| crystal | symmetry | case | method | result | observed |
|---|---|---|---|---|---|
| Ag | Im-3m | +3.6% uniaxial strain along [001] | DFT (PBEsol) | D(E) averaged from about 0.2 eV below to about 0.2 eV above E$_{F}$ 0.275 states/eV per atom; mean Fermi velocity ⟨v$_{F}$⟩ 13.85 10⁵ m/s; stress along the uniaxial loading direction (positive for tension) -1.491 GPa | - |
| Ta3Rh | Cmcm | - | GAM | calculated energy band gap 0.0 eV | Ta3Rh (A15, Pm-3n): band gap 0 eV (a metal, no gap) |
| tetragonal Be$_{2}$HgZn$_{2}$Te$_{5}$ | I$\bar{4}$m2 | - | DFT (PBEsol) | average electron effective mass 0.11 m₀ | - |
| rhombohedral GaS | R$\bar{3}$m | - | HSE06+D3 | mean atomic volume 22 Å3/atom | GaS (P63/mmc): volume 21.57 Å³/atom (diffraction) |
| hexagonal Sn$_{2}$GePb | P$\bar{6}$m2 | under biaxial strain of +1.6% in the (10$\bar{1}$0) plane, other dimensions fixed | DFT (PBEsol) | calculated energy band gap 0.0 eV | - |
| tetragonal Ti$_{2}$Rh$_{2}$Co$_{2}$ZnAl | P$\bar{4}$m2 | - | SevenNet-0 (machine-learned potential) | G$_{H}$ 30.05 GPa; E$_{Hill}$ 85.41 GPa; elastic stiffness c11 248.4 GPa; elastic stiffness c12 119.9 GPa; elastic stiffness c13 173.5 GPa; elastic stiffness c33 192.3 GPa | - |
| tetragonal Mg$_{3}$Y$_{4}$Ag | P4/mmm | - | MS-B86bl | D(E) averaged from about 0.2 eV below to about 0.2 eV above E$_{F}$ 1.006 states/eV per atom | - |
| orthorhombic TeO$_{2}$ | Ima2 | - | DFT (r2SCAN) | average electron effective mass 0.54 m₀ | - |
| SrCaMoO5 | P1 | - | DFT (r2SCAN) | mean atomic volume 16 Å3/atom | - |
| Cs6TaNbTe8 | P-43m | - | HLE17 | hole eff. mass (directional harmonic avg.) 1.613 m₀ | - |
| Li2Ta2SeTe3 | P3m1 | at 4 GPa | r2SCAN0 | mean atomic volume 20 Å3/atom | - |
| hexagonal NpCl$_{3}$ | P6$_{3}$/m | - | DFT (r2SCAN) | mean atomic volume 26 Å3/atom | volume 25.36 Å³/atom (diffraction) |